formula & space group & case & method & remark & calculated smallest direct gap [eV] & experiment \\
\hline
2H-gallium monophosphide & - & (0001)-plane biaxial strain: -1.5% & GW (G0W0 from PBE) & - & 2.413 & GaP (P63mc): band gap 2.19 eV (nanostructure, film, 10 K, photoluminescence excitation) \\
hexagonal CdCaAsCl & P-6m2, No. 187 & - & PBE+D3(BJ) & doubtful: the gap is so narrow that the bands may be crossed or inverted & 0.068 & - \\
rhombohedral BaAl$_2$ZrO$_6$ & R32, No. 155 & - & DFT (PBEsol) & - & 3.095 & - \\
trigonal magnesium silicon nitride & P3m1, No. 156 & - & GW (G0W0 from LDA) & - & 2.918 & MgSiN2 (Pna21): smallest direct gap 6.35 eV (film, optical transmittance) \\
orthorhombic Na$_3$LiZn$_2$S$_4$ & Imm2, No. 44 & +2.4% uniaxial deformation along [100] & LAK & - & 2.417 & - \\
tetragonal BaLaGaO$_4$ & I4mm, No. 107 & -3% uniaxial deformation along [001] & DFT (PBE) & - & 3.282 & - \\
hexagonal silicon(IV) oxide & P6$_2$22, No. 180 & (11-20)-plane biaxial strain: -2% & DFT (PBEsol) & - & 5.922 & unstrained SiO2 (P42/mnm): optical gap 8.75 eV (single crystal, 290 K, optical absorption threshold) \\
orthorhombic B$_4$P$_2$AsSb & Pmm2, No. 25 & +2% uniaxial deformation along [001] & PBEsol0 & - & 2.211 & - \\
hexagonal GeHfO$_4$ & P6$_3$mc, No. 186 & - & r2SCAN meta-GGA & - & 5.191 & - \\
Al$_2$YLuO$_6$ & P4/mmm, No. 123 & - & AM05 & - & 3.571 & - \\
tetragonal ordered Hf$_{0.5}$Ti$_{0.5}$O$_2$ & I-4m2, No. 119 & at 5 GPa & r2SCAN meta-GGA & - & 2.982 & - \\
tetragonal NaZnAs & P4/nmm, No. 129 & - & revPBE & - & 0.376 & - \\
hexagonal gallium mononitride & - & - & HSE06@PBE & - & 2.921 & band gap 3.3 eV (wurtzite) \\
rhombohedral Ba$_3$Mg$_2$CdB$_3$O$_9$F$_3$ & R3, No. 146 & - & PBEsol+D3(BJ) & - & 3.524 & - \\
hexagonal rubidium cadmium trichloride & P6$_3$mc, No. 186 & - & HSE06@PBE & - & 4.818 & - \\
rutile germanium(IV) oxide & P4$_2$/mnm, No. 136 & - & HSE06@PBE & - & 3.420 & band gap 4.68 eV (rutile, 10 K, optical absorption) \\
orthorhombic GeSi$_2$O$_6$ & C222, No. 21 & (010)-plane biaxial strain: +1.6% & HSE06@PBE & - & 6.316 & - \\
Ga4Se3S & P3m1 & - & DFT-LDA & - & 0.835 & - \\
GeSb$_2$Se$_2$Te$_2$ & - & atomically thin sheet, uniaxially strained by +2.25% along a shortest lattice vector, transverse dimensions unchanged & HSE06 hybrid DFT & doubtful: the step to a band edge, which was taken from another method's bands, may not hold here & 1.090 & - \\
monoclinic InGaO$_3$ & Cm, No. 8 & (010)-plane biaxial strain: -1.6% & HSE06+D4 & - & 3.293 & unstrained InGaO3 (β-Ga2O3 type, C2/m): band gap 3.3 eV (approximate) \\
GeSi2N4 & P21/m & - & r2SCAN meta-GGA & - & 4.616 & - \\
tetragonal trisodium orthovanadate & I-42m, No. 121 & at 4 GPa & DFT (PBE) & - & 4.049 & - \\
monoclinic caesium dihydrogen arsenate & P2$_1$/m, No. 11 & - & mBJ & - & 6.355 & - \\
hexagonal MoSeTe & P-6m2, No. 187 & (0001) biaxial strain, ε$_∥$ = -2.25%, ε$_⊥$ = 0 & GLLB-SC & - & 0.966 & - \\
orthorhombic ordered In$_{0.5}$Al$_{0.5}$N & Pna2$_1$, No. 33 & - & HSE06@PBE & - & 2.752 & In0.5Al0.5N (alloy, wurtzite, P63mc): optical gap 2.56 eV (film, sputtered on sapphire, degenerate n-type 10^20-10^21 cm-3, Burstein-Moss shifted) \\
tetragonal ordered Ge$_{0.5}$Si$_{0.5}$O$_2$ & I4$_1$md, No. 109 & - & DFT (PBEsol) & - & 3.007 & - \\
Bi$_{2}$TiCrO$_{8}$ & C2 & on the lattice of Bi2TiMoO8 & WC & doubtful & 1.126 & - \\
orthorhombic HfZrTi$_2$O$_8$ & Pmmm, No. 47 & (001)-plane biaxial strain: -1% & DFT (PBEsol) & - & 1.881 & - \\
trigonal ordered Cs$_{0.5}$K$_{0.5}$Br & P-3m1, No. 164 & (0001) biaxial strain, ε$_∥$ = +1.5%, ε$_⊥$ = 0 & HSE06+D3(BJ) & - & 5.499 & - \\
Zr$_3$SnS$_8$ & - & atomically thin sheet & HSE06 hybrid DFT & - & 0.890 & - \\
orthorhombic Na$_4$Au$_2$SbAs & Amm2, No. 38 & (100)-plane biaxial strain: +0.75% & HSE06@PBE & - & 0.752 & - \\
orthorhombic sodium metaniobate & Amm2, No. 38 & - & DFT-LDA & - & 2.905 & NaNbO3 (Pbcm): smallest direct gap 4.45 eV (295 K, spectroscopic ellipsometry) \\